{"compound": "Hg2InSe3Br", "space_group": "P1, #1", "method": "r²SCAN+rVV10", "atomic volume [Å^3/atom]": 29}
{"compound": "Ca3(BO3)As", "space_group": "R-3c, #167", "method": "r2SCAN", "atomic volume [Å^3/atom]": 16}
{"compound": "potassium tin oxide K2Sn2O3", "space_group": "I213, #199", "method": "r2SCAN", "atomic volume [Å^3/atom]": 21, "observed": "K2Sn2O3 (R-3m): volume 21.28 Å³/atom (diffraction)"}
{"compound": "TiBeH", "space_group": "P4/nmm", "method": "r2SCAN", "atomic volume [Å^3/atom]": 9}